First-principles data

| compound | space group | system | functional | result | measured |
|---|---|---|---|---|---|
| NaCl-type SrO | - | (110)-plane biaxial strain: +1.2% | WC | theoretical band-gap energy 3.2 eV | unstrained SrO (rocksalt, Fm-3m): band gap 6.1 eV (powder, O K-edge XES and XAS) |
| Pd6GeSi2 | P-6 | - | SevenNet-l3i5 (machine-learned potential) | formation energy per atom -0.7 eV atom⁻¹ | - |
| LiAuH2 | R-3m, No. 166 | ε_[0001] = +3%, uniaxial | r2SCAN | strain energy per atom 2.409 meV/atom; uniaxial stress (+ tensile, − compressive) 2.589 GPa | - |
| Cr4Zn | I4/m, No. 87 | - | r2SCAN | lowest Γ-point phonon frequency excluding acoustic modes (imaginary reported as negative) 186.8 1/cm | - |
| TiMoSi3C5 | P3m1 | +1% biaxial strain in the (0001) plane | PET-OMat-S (machine-learned potential) | strain energy per atom 2.469 meV/atom; half-trace of the in-plane stress tensor (compression negative) 3.480 GPa | - |
| BeCN2 | I-42d, No. 122 | at 3 GPa | PBEsol | lowest Γ-point phonon frequency excluding acoustic modes (imaginary reported as negative) 130.2 1/cm; average lattice thermal conductivity at 300 K 26.29 W/(m K); in-plane (⊥ c) lattice thermal conductivity at 300 K 20.40 W/(m K); κ_L along the c axis at 300 K 38.05 W/(m K); isotopically pure lattice thermal conductivity κ_pure at 300 K, averaged over x, y and z 26.33 W/(m K) | - |
| CuTe | R3m | - | r2SCAN | volumetric mass density 7.381 g/cm³; average nearest-neighbor distance ⟨d_NN⟩ 2.655 Å; lattice parameter along the a axis 10.88 Å; unit-cell edge length c 3.772 Å; ⟨d_NN⟩ (Cu site, 7-fold coordination) 2.677 Å | CuTe (vulcanite, Pmmn): density 7.1 g/cm³ (calculated from unit cell, X-ray) |
| Ti2ZrNi | P4/mmm, No. 123 | - | vdW-DF-cx | atomic volume 16 Å³ per atom | - |
| ZrNiCuIn | F-43m | - | PBEsol | atomic volume 15 Å³ per atom | - |
| Al4P3As | I-42m, No. 121 | ε_[001] = +2.4%, uniaxial | WC | theoretical band-gap energy 1.3 eV | - |
| Ta4GaInC2 | P-6m2, No. 187 | - | r2SCAN | atomic volume 15 Å³ per atom | - |
| CaCuCN | P4/nmm | - | MACE-MPA-0 (machine-learned potential) | lowest Γ-point phonon frequency excluding acoustic modes (imaginary reported as negative) 115.3 1/cm | - |